Simulation summary

LDA predicts that CdBe7S5Se3 [P3m1] (+1% biaxial strain in the (0001) plane) has a calculated band gap Eg of 1.89 eV.
r2SCAN predicts that MgBaSe2 [P63/mmc] has a calculated band gap Eg of 2.16 eV.
r²SCAN+SOC predicts that AgRhIrCa2 [Cm] has a calculated band gap Eg of 0.00 eV.
HSE06 predicts that Cu2LuLaO2Se2 [P4mm] (ε_[100] = -2.4%, uniaxial) has a calculated band gap Eg of 2.11 eV.
HISS gives rock-salt PbS a calculated band gap Eg of 0.99 eV. As measured, it has a band gap of 0.41 eV (direct).
HSE06 predicts that Hg4PbS5 [Imm2] has a calculated band gap Eg of 1.37 eV.
LDA predicts that Ag2Zr2Ca [I4/mmm] (keeping the CaZr2Pt2 lattice) has a calculated band gap Eg of 0.00 eV.
DD-r²SCANH predicts that InTlBr2Cl [P1] has a calculated band gap Eg of 2.59 eV.
LDA predicts that Mn2TiS6 [P-3m1] has a calculated band gap Eg of 0.00 eV.
r2SCAN gives HfV3P2 [I4mm] a calculated band gap Eg of 0.00 eV.
HSE12s gives CdBeSe2 [Cm] (on the lattice of MgBeSe2) a calculated band gap Eg of 2.76 eV.
HSE06 predicts that AuLaO [P4/nmm] has a calculated band gap Eg of 0.40 eV.
r2SCAN predicts that Hg2SeTe [R3m] has a calculated band gap Eg of 0.00 eV.
HSE06 gives GaZnRh4Sc2 [P4/mmm] a calculated band gap Eg of 0.00 eV.
HSE06 gives AlLuSi2O7 [C2] a calculated band gap Eg of 6.72 eV.
r²SCAN+D3(BJ) predicts that HfSe2 [R-3m] (at 2 GPa) (remark: doubtful: two programs disagree under rev-vdW-DF2) has a calculated band gap Eg of 0.50 eV. As measured, HfSe2 (1T octahedral layered, P-3m1) at ambient pressure has a band gap of 1.13 eV.
DD-RSH-CAM gives ordered BeMgSe0.5Te1.5 [R3m] a calculated band gap Eg of 3.32 eV.
HSE06 gives PdNiCo2Zr8 [P422] a calculated band gap Eg of 0.00 eV.
evGW0@r²SCAN gives Sc2InGaN4 [P3m1] (+0.8% uniaxial strain along [0001]) a calculated band gap Eg of 2.51 eV.
B1WC predicts that ZrTiGe2O8 [I-4] has a calculated band gap Eg of 4.17 eV.
LDA (VWN) predicts that Zn3Au2CuPd6 [Cmmm] (5 GPa) has a calculated band gap Eg of 0.00 eV.
r²SCAN+rVV10 gives GaPd2ZnSr [I-4m2] a calculated band gap Eg of 0.00 eV.
LDA gives V3W5 [P4/mmm] (on the lattice of Ta3W5) a calculated band gap Eg of 0.00 eV.
HSE06 predicts that GaNiY2 [P4/mmm] has a calculated band gap Eg of 0.00 eV.